Compound	Symmetry	Case	Theory	Result	lab value
2H-TaS2	-	-	DFT-LDA	density of states within about 0.4 eV of the Fermi level 0.648 states/eV per atom	-
Pb2AgCuNi4	P21/m, monoclinic	SL with (m, n) = (2, 2)	r2SCAN meta-GGA	density of states within about 0.4 eV of the Fermi level 0.593 states/eV per atom	-
TaNbAl6	P4/nmm	2 + 2 superlattice	MS-PBEl	volume 16 Å³/atom	-
YScAu2Cd2	P4/mmm	3 + 3 superlattice	r2SCAN meta-GGA	density of states within about 0.4 eV of the Fermi level 0.449 states/eV per atom	-
Cd2SiGeN4	I-4, tetragonal	SL with (m, n) = (1, 1)	TM	hole mass (harmonic mean over directions) 1.103 m_e	-
4H-ZnS	P63mc	-	SevenNet-0 (machine-learned potential)	volume 20 Å³/atom	volume = 19.81 Å³/atom (4-layer polytype, diffraction)
Sn2Ti3Zr3	P-6m2, hexagonal	SL with (m, n) = (1, 1)	r2SCAN meta-GGA	volume 20 Å³/atom	-
AlRuFeP	Pmm2, orthorhombic	SL with (m, n) = (1, 1)	DFT (PBEsol)	mean distance from Al to its 8 nearest neighbours 2.537 Å	-
BSe	-	2D form, bilayer, 180° twist, Se on top of Se	HISS	calculated smallest direct gap 4.540 eV	-
AgInTe2	Pmn21	-	PET-OMat-S (machine-learned potential)	energy of formation -0.3 eV/atom	AgInTe2 (I-42d): formation enthalpy = -123 kJ/mol, or -0.3187 eV/atom
Ga2Co2Ir2FeHf	P-4m2, tetragonal	-	DFT (PBEsol)	volume 13 Å³/atom	-
YLiMg2	P4/mmm, tetragonal	SL with (m, n) = (2, 2)	HSE06 hybrid DFT	energy of formation -0.1 eV/atom	-